{"compound": "JBW-type SiO2", "experiment": "SiO2 (P42/mnm): optical gap = 8.75 eV (single crystal, 290 K, optical absorption threshold); SiO2 (phase not stated): band gap = 9.0 eV (300 K)", "method": "HSE", "theoretical least direct gap [eV]": 7.20, "theoretical band gap with spin-orbit coupling [eV]": 7.20}